## Cd2 F1 H3 (space group Pn-3m)
PBE+D3 results
calculated band gap: 0.00 eV

## Mo1 Te4 W1 (space group C2/m), 2D sheet, 1-layer-thick film
PET-OMat-S+D3(BJ) (machine-learned potential) results
formation energy: -0.05 eV atom⁻¹

## B20 RuGe (001) surface (space group P2₁3), 9.6 Å thick film
DFT-LDA results
calculated band gap: 0.00 eV
experiment: bulk RuGe (B20 cubic, P213): band gap 0.15 eV (ceramic, electrical resistivity)

## Ga2 Ge2 O7 (space group C2/c)
SevenNet-l3i5 (machine-learned potential) results
bulk modulus K: 91 GPa